Computed values

Compound  Symmetry  Case  Method  Result  experimental value
PtNiSi2  Pmc21  -  PET-OMat-S (machine-learned potential)  formation enthalpy -0.57 eV atom⁻¹  -
zinc-blende ZnS  F-43m  (110) surface, 7.6 Å film  DFT-LDA  ionization energy 6.27 eV  ionisation energy = 7.5 eV ((110) face, photoemission)